When a (100) slab of CrRu₃ [Imm2] (film thickness 5.3 Å) is calculated with HISS, the work function is 4.69 eV.
When AlGa3S4I4 [Cm] is calculated with LAK (remark: doubtful), the mean electron effective mass is 0.49 m_e.
We ran SevenNet-0 (machine-learned potential) on CoAuCu₄Sn₆ [C2/m] and found that its volume is 19.7 Å³/atom.
As measured, undoped CdSnO3 (Pnma) has an optical gap of 3.0 eV (at an unstated temperature). We ran DD-r²SCANH on a vanadium-on-Sn substitution in perovskite CdSnO₃ (1/8 substitution) (remark: doubtful) and found that its computed widest gap near the Fermi level is 3.160 eV.
We ran r²SCAN-L on a neutral Ru monovacancy (V_Ru) in Mo₂CrRuN₄ [P3m1] (32-atom supercell) and found that its density of states within about 0.4 eV of the Fermi level is 0.530 states/eV per atom.
When Mg₄La₄Bi₃SbO₂ [Amm2] is calculated with LDA (remark: doubtful: it includes the strain energy of another functional's geometry), the energy of mixing from Mg2La2Sb2O and Mg2La2Bi2O in the I4/mmm structure is 1.274 meV/atom.
We ran HSE06 on a (010) slab of La₅IrGa₂ [Pbam] (film thickness 18.1 Å) and found that its density of states within about 0.2 eV of the Fermi level is 0.788 states/eV per atom.
We ran r²SCAN+D3(BJ) on a neutral Mo monovacancy (V_Mo) (site 4 of 4) in TaMo₄CN₄ [P3m1] (40-atom cell, chemical potentials of the pure elements) and found that its formation energy is 3.42 eV.
When a (101̄0) slab of BaCa₃Pd [P6₃/mmc] (film thickness 7.0 Å) is calculated with optB88-vdW, the work function is 2.56 eV.
When a La-on-Zr substitution (La_Zr) (8-fold site) in Zr₃GeO₈ [I4̄2m] (1/12 substitution) is calculated with r2SCAN, the lattice constant a is 5.043 Å, the lattice constant c is 10.70 Å, the mean distance from the doped site to its 8 nearest neighbours is 2.423 Å and the change in volume per atom is 3.107 %.
When MgAgZn₂ [I4̄m2] is calculated with PBEsol, the density of states within about 0.4 eV of the Fermi level is 0.269 states/eV per atom.
When a Se-on-S substitution (Se_S) (next to 2 Hf and 1 Zr) in a sheet of Hf₃ZrS₈ (1/24 substitution) is calculated with HSE06, the computed widest gap near the Fermi level is 2.001 eV and the computed gap between filled and empty levels is 2.001 eV.
When an I-on-Te substitution (I_Te) (next to 2 Cd, 1 Hg and 1 Zn) in CdHgZn₂Te₄ [Pm] (1/16 substitution) is calculated with HSE06, the computed widest gap near the Fermi level is 1.147 eV and the computed gap between filled and empty levels is 0.000 eV.
When a (110) slab of Sc₅Co₄Cu [P4/mmm] (film thickness 8.7 Å) is calculated with r²SCAN+rVV10, the work function is 3.95 eV.
When As substituting for O (next to 2 Cd and 2 Zn) in CdZn4O5 [Imm2] (1 in 15) is calculated with evGW0@r²SCAN (remark: doubtful), the computed widest gap near the Fermi level is 0.921 eV and the computed gap between filled and empty levels is 0.921 eV.
We ran PBEsol on InAlTe3 [P21/c] (remark: without LO-TO splitting) and found that its highest zone-center phonon frequency is 333 cm-1.
When La2Ir4AlSn3 [P-4m2] is calculated with HSE06, the density of states within about 0.4 eV of the Fermi level is 0.501 states/eV per atom.
We ran r2SCAN on the (001) surface of Ba3Pd4Zn4 [I-43m] (7.9 Å film) and found that its mean distance to the nearest neighbour is 2.695 Å, its distance between the film's outermost nuclei is 6.910 Å and its shortest distance between two atoms is 2.418 Å.
When a (112̄0) slab of TiCoSn [P6₃/mmc] (film thickness 8.8 Å) is calculated with HSE06, the computed band gap is 0.00 eV.
We ran r2SCAN on La8SbAs4S3 [R-3m] and found that its elastic constant C33 is 108.7 GPa, its elastic constant C44 is 56.66 GPa, its energy of mixing from La8As5S3 and La8Sb5S3 in the R-3m structure is 12.61 meV/atom, its Poisson's ratio (Hill average) is 0.252, its longitudinal speed of sound in a polycrystal is 4.668 km/s and its transverse speed of sound in a polycrystal is 2.688 km/s.
We ran r2SCAN on a (110) slab of Hf₂NiAg₃ [P4mm] (film thickness 4.8 Å) (remark: doubtful: a missing or small moment may come from starting with too little spin, or none) and found that its largest spin moment on one atom is 0.001 μB.
We ran PET-MAD-S 1.6 (machine-learned potential) on a (101) slab of WNi₃Zn₂ [P4/mmm] (film thickness 5.1 Å) and found that its surface energy is 2.31 J/m2.
When a Cd-on-Ta substitution (Cd_Ta) (6-fold site) in Ta₃B₂ [P4/mbm] (1/24 substitution) is calculated with r2SCAN, the substitution energy is 4.91 eV.
We ran HSE06 on a (112̄0) slab of BaSrZn₂Sn₂ [P3̄m1] (film thickness 4.6 Å) and found that its electron affinity is 2.57 eV.